Fe3Ge2 in R-3m, (10-11) surface plane, 16.7 Å thick layer
functional: vdW-DF-cx
remark: doubtful: it includes the strain energy of another functional's geometry
surface formation energy: 1.82 J/m²

Au3Sr in R-3m
functional: GGA-PBEsol
calculated bandgap energy: 0.00 eV

ZnInNO in Pmc21, (010) surface, 17.4 Å film
functional: GGA-PBEsol
ionization potential: 5.53 eV

Cd2CuInSe4 in Cm, neutral Cd on the In site (Cd_In), cell size N_atoms = 32
functional: r2SCAN+D3(BJ)-ATM
calculated largest energy gap near the Fermi level: 0.259 eV
calculated E_LUMO − E_HOMO: 0.000 eV
measured: undoped Cd2CuInSe4 (alloy, F-43m): band gap 1.05 eV

Cr2RuV3 in P4/mmm
functional: HSE06
DOS near EF (about ±0.2 eV): 0.550 states/eV per atom

Li2BaGeO4 in I-42m
functional: rigid-ion Morse (force field)
VRH shear modulus G: 32.16 GPa
modulus of elasticity (Hill average): 84.56 GPa
elastic stiffness constant C11: 129.1 GPa
elastic stiffness constant C12: 75.50 GPa
elastic stiffness constant C13: 42.40 GPa
elastic stiffness constant C33: 114.0 GPa

AlFeMnMoV in R3m
functional: GGA-PBEsol
DOS near EF (about ±0.2 eV): 0.554 states/eV per atom
VRH shear modulus G: 124.5 GPa
modulus of elasticity (Hill average): 318.4 GPa
elastic stiffness constant C11: 416.1 GPa
elastic stiffness constant C12: 159.8 GPa
elastic stiffness constant C13: 145.4 GPa

MoRu2 in P63/mmc, (0001) surface plane, 19.6 Å thick layer
functional: GGA-PBEsol
DOS near EF (about ±0.2 eV): 1.030 states/eV per atom